First-principles data

| Compound | Symmetry | System | Method | Remark | Result | observed |
|---|---|---|---|---|---|---|
| Cs2Ca2PAs | P4mm, tetragonal | Bi atom occupying a P lattice site (Bi_{P}), 25% Bi | GGA-PBEsol | - | theoretical largest energy gap near the Fermi level 1.505 eV; theoretical ε(lowest unoccupied) − ε(highest occupied) 1.505 eV | - |
| beta-gallium(II) selenide | P6_3/mmc, hexagonal | Nb atom occupying a Ga lattice site (Nb_{Ga}), 1 in 16 | HSE06+D3(BJ) | - | theoretical largest energy gap near the Fermi level 1.394 eV; theoretical ε(lowest unoccupied) − ε(highest occupied) 1.394 eV; total magnetization of the cell 2 μ_B; maximum local spin moment 1.387 μ_B | undoped GaSe (P63/mmc): band gap 2.01 eV (295 K, photoluminescence peak) |
| Mg2Cd3S4Se | R3m, rhombohedral | Mn atom occupying a Cd lattice site (Mn_{Cd}) (site 3 of 3), 8.33% Mn | SCAN+rVV10 | - | theoretical largest energy gap near the Fermi level 1.574 eV; theoretical ε(lowest unoccupied) − ε(highest occupied) 1.574 eV | - |
| Fr2MgS2 | Ibam, orthorhombic | Te atom occupying a S lattice site (Te_{S}), 1 in 12 | r²SCAN | - | theoretical largest energy gap near the Fermi level 2.652 eV; theoretical ε(lowest unoccupied) − ε(highest occupied) 2.652 eV | - |
| RbLiSe | P4/nmm, tetragonal | - | HSE | - | theoretical largest energy gap near the Fermi level 3.444 eV; theoretical ε(lowest unoccupied) − ε(highest occupied) 3.444 eV | - |
| GeHfO3 | R3m, rhombohedral | - | r²SCAN | - | theoretical largest energy gap near the Fermi level 4.035 eV; theoretical ε(lowest unoccupied) − ε(highest occupied) 4.035 eV | - |
| Pb2SnSe2Te | P3m1, trigonal | - | TM | - | theoretical largest energy gap near the Fermi level 0.376 eV; theoretical ε(lowest unoccupied) − ε(highest occupied) 0.376 eV | - |
| La2OS2 | Ibam, orthorhombic | N atom occupying an O lattice site (N_{O}), 1 in 6 | HSE | doubtful | theoretical largest energy gap near the Fermi level 1.081 eV | - |
| monoclinic lutetium(III) oxide | C2/m, monoclinic | S atom occupying an O lattice site (S_{O}) (site 2 of 5), 1 in 18 | PBE0 | - | theoretical largest energy gap near the Fermi level 5.551 eV; theoretical ε(lowest unoccupied) − ε(highest occupied) 5.551 eV | undoped Lu2O3 (cubic, Ia-3): band gap 5.8 eV |
| RbKAu2S2 | Amm2, orthorhombic | P atom occupying a S lattice site (P_{S}) (6-fold site), 1 in 8 | GGA-PBEsol | - | theoretical largest energy gap near the Fermi level 1.313 eV; theoretical ε(lowest unoccupied) − ε(highest occupied) 0.166 eV | - |
| Be2HgZnS4 | Cm, monoclinic | neutral Zn on the Be site (Zn_{Be}) (site 1 of 2), 32-atom cell | HSE | - | theoretical largest energy gap near the Fermi level 2.784 eV; theoretical ε(lowest unoccupied) − ε(highest occupied) 2.784 eV | - |
| PbSnS2 | R3m, rhombohedral | Br atom occupying a S lattice site (Br_{S}) (6-fold site), 1 in 14 | EV93 | - | theoretical largest energy gap near the Fermi level 0.437 eV; theoretical ε(lowest unoccupied) − ε(highest occupied) 0.000 eV | undoped PbSnS2 (Pnma): optical gap 1.05 eV |
| AgCu2PS4 | Pmn2_1, orthorhombic | Br atom occupying a S lattice site (Br_{S}) (site 1 of 3), 1 in 16 | GGA-PBEsol | - | theoretical largest energy gap near the Fermi level 0.630 eV; theoretical ε(lowest unoccupied) − ε(highest occupied) 0.000 eV | - |
| Cd7ZnS8 | Amm2, orthorhombic | P atom occupying a S lattice site (P_{S}) (site 1 of 6), 1 in 16 | DD-r²SCANH | doubtful: the k-mesh, or the interpolation on it, may be too coarse | theoretical largest energy gap near the Fermi level 1.398 eV; total magnetization of the cell 1 μ_B; maximum local spin moment 0.295 μ_B | - |
| LiB6C | Amm2, orthorhombic | - | DD-RSH-CAM | - | theoretical largest energy gap near the Fermi level 2.321 eV; theoretical ε(lowest unoccupied) − ε(highest occupied) 2.321 eV | - |
| SnSi5C6 | Cm, monoclinic | neutral vacancy on the C sublattice (V_{C}) (site 1 of 6), 36-atom cell | DFT-LDA | - | theoretical largest energy gap near the Fermi level 0.265 eV; theoretical ε(lowest unoccupied) − ε(highest occupied) 0.265 eV | - |
| H4CuBO4Cl | P4/n, tetragonal | neutral vacancy on the Cu sublattice (V_{Cu}), 44-atom cell | HSE | - | theoretical largest energy gap near the Fermi level 2.829 eV; theoretical ε(lowest unoccupied) − ε(highest occupied) 0.030 eV; total magnetization of the cell 5 μ_B; maximum local spin moment 0.993 μ_B | - |
| vysotskite (palladium(II) sulfide) | P4_2/m, tetragonal | - | mTASK | - | theoretical largest energy gap near the Fermi level 0.303 eV; theoretical ε(lowest unoccupied) − ε(highest occupied) 0.303 eV | band gap 1.6 eV |
| CuGaCl2I2 | P1 | - | HSE | - | theoretical largest energy gap near the Fermi level 3.570 eV; theoretical ε(lowest unoccupied) − ε(highest occupied) 3.570 eV | - |
| Li3HTeO4 | P2_1/m, monoclinic | neutral Li on the Te site (Li_{Te}), 36-atom cell | GW (G0W0 from r²SCAN) | doubtful | theoretical largest energy gap near the Fermi level 3.699 eV | - |
| Rb2Sb2Al2O7 | P-3m1, trigonal | - | optB86b-vdW | - | theoretical largest energy gap near the Fermi level 3.616 eV; theoretical ε(lowest unoccupied) − ε(highest occupied) 3.616 eV | - |
| lanthanum manganese oxide (LaMnO3) | Pnma, orthorhombic | Cd atom occupying a Mn lattice site (Cd_{Mn}), 1 in 8 | GGA-PBEsol | doubtful: the moment doesn't fit the electron count, so bands are partly filled on this k-mesh | theoretical largest energy gap near the Fermi level 0.248 eV; theoretical ε(lowest unoccupied) − ε(highest occupied) 0.000 eV | undoped LaMnO3 (orthorhombic perovskite, Pnma): band gap 1.3 eV |
| wurtz-stannite CCdTS | - | - | GGA-PBEsol | doubtful: the result may have an error that comes from the set-up or the analysis | theoretical largest energy gap near the Fermi level 0.595 eV | Cu2CdSnS4 (tetragonal, I-42m): band gap 1.38 eV |
| chalcopyrite copper gallium disulfide | - | Zr atom occupying a Cu lattice site (Zr_{Cu}), 1 in 8 | PBEsol+SOC | doubtful: the moment doesn't fit the electron count, so bands are partly filled on this k-mesh | theoretical largest energy gap near the Fermi level 0.687 eV; theoretical ε(lowest unoccupied) − ε(highest occupied) 0.000 eV | undoped CuGaS2 (chalcopyrite, I-42d): band gap 2.43 eV (direct) |